First-principles data

* Al₃AgLi₂Te₆ [P31m, #157]: PBEsol (remark: doubtful) static k value 20
* Be₂MgSb₂ [P-3m1, #164]: PBEsol formation enthalpy 0.0 eV per atom
* MnCuAl [P4/nmm]: PBEsol (remark: without LO-TO splitting) top zone-centre optical mode 353 cm-1
* MoWNb [P3m1, #156]: r2SCAN mean atomic volume 16 Å³/atom
* ordered Pd₄Te₀.₅S₀.₅ [P-4, #81], -0.8% biaxial strain in the (001) plane: PBEsol mean atomic volume 15 Å³/atom
* MoTa₂Ti [P4/mmm, #123]: PBEsol stiffness matrix element C13 139.4 GPa, stiffness matrix element C33 243.2 GPa, stiffness matrix element C44 17.59 GPa, ħω_p (directional average) 6.526 eV, intraband plasma energy for polarisation parallel to the basal plane 6.921 eV, free-carrier plasma energy in the c direction 5.654 eV
* ZnHgS2 [Pmn21], +0.75% biaxial strain in the (001) plane: PBEsol mean atomic volume 23 Å³/atom
* CdAg₃ [Pm-3m, #221]: PBEsol mean atomic volume 17 Å³/atom
* Ga6N5As [P31m]: GAM mean atomic volume 14 Å³/atom
* SnCu₃ [P6₃/mmc, #194], -2% biaxial strain in the (0001) plane: PET-OMAD-S (machine-learned potential) frequency of the lowest Γ-point optical mode (negative values denote imaginary frequencies) 94.66 cm-1
* MgSnPAs [R3m]: MACE-MPA-0 (machine-learned potential) formation enthalpy -0.3 eV per atom
* LiNaGeF₆ [P312, #149]: PBEsol formation enthalpy -2.7 eV per atom
* SnZnCa [P6₃/mmc, #194]: PBEsol density of states within about 0.2 eV of the Fermi energy 0.219 states/eV per atom, ħω_p (directional average) 3.170 eV, intraband plasma energy for polarisation parallel to the basal plane 3.334 eV, free-carrier plasma energy in the c direction 2.812 eV, ρ × λ (directional average) 35.52 10⁻¹⁶ Ω m², bulk resistivity × MFP, basal plane 32.73 10⁻¹⁶ Ω m²
* Ta₂LuK₃O₈ [P-3m1, #164], on the lattice of K3LuV2O8: TASK calculated band gap 6.0 eV
* Mg₆S₂Te₃Se [P1, #1]: PBEsol calculated band gap 2.2 eV
* ReMoTiS₆ [Cm, #8], at 1.5 GPa: rVV10 mean atomic volume 18 Å³/atom
* ordered Ge₀.₈Sn₀.₂ [C2/m, #12]: r2SCAN formation enthalpy 0.0 eV per atom
* SnTi₂ [I4/mmm, #139], +3.6% shear strain between [001] and [100]: PBEsol+DMFT maximum PM-phase persistent d-shell moment 0.198 μ_B, largest equal-time local magnetic moment of any d shell 1.683 μ_B, quasiparticle mass enhancement 1.229
* ScGa₃Zn₂O₈ [R-3m, #166], on the lattice of Zn2Ga3AlO8: PBEsol (remark: without LO-TO splitting) top zone-centre optical mode 718 cm-1
* L12 MnPt3 [Pm-3m], +1.6% biaxial strain in the (110) plane, other dimensions held: PBEsol frequency of the lowest Γ-point optical mode (negative values denote imaginary frequencies) 114.2 cm-1
* Ti₄CuRh₃ [P4/mmm, #123]: MACE-MPA-0 (machine-learned potential) (remark: doubtful: the cell is unstable against strain in DFT) stiffness matrix element C11 152.2 GPa, stiffness matrix element C12 167.5 GPa, stiffness matrix element C13 149.8 GPa, stiffness matrix element C33 148.5 GPa, stiffness matrix element C44 53.80 GPa
* BaGe₂Te₃ [P-3m1, #164]: MS-B86bl calculated direct gap Eg,dir 1.207 eV
* Pt₃Ag [Pmmm, #47]: LDA mean atomic volume 15 Å³/atom; vs measured: Pt3Ag (Pm-3m): volume = 14.83 Å³/atom (diffraction)
* α-Pt₂Si, -2.4% biaxial strain in the (100) plane: r2SCAN unit-cell edge length c 5.821 Å, density ρ 15.27 g/cm^3, average nearest-neighbor distance 2.423 Å, shortest center-to-vertex distance in the Si coordination polyhedron 2.423 Å, distance from silicon to the furthest atom in its first coordination sphere 2.488 Å, (100) out-of-plane strain 3.007 %; vs measured: unstrained Pt2Si (ZrH2 type, I4/mmm): a = 3.93, c = 5.92 Å; unstrained Pt2Si (α, ZrH2 type, I4/mmm): density = 15.196 g/cm³ (at 34 at.% Si, X-ray density)